DFT results

AlFe<sub>6</sub>Si (No. 187) by PET-OMat-S (machine-learned potential) → frequency of the lowest Γ-point optical mode (negative values denote imaginary frequencies) 131.4 cm-1
selenium (Se) (No. 12) by rVV10 → average volume per atom 28 Å3/atom [expt.: Se (P21/c): volume = 29.81 Å³/atom (299 K, diffraction)]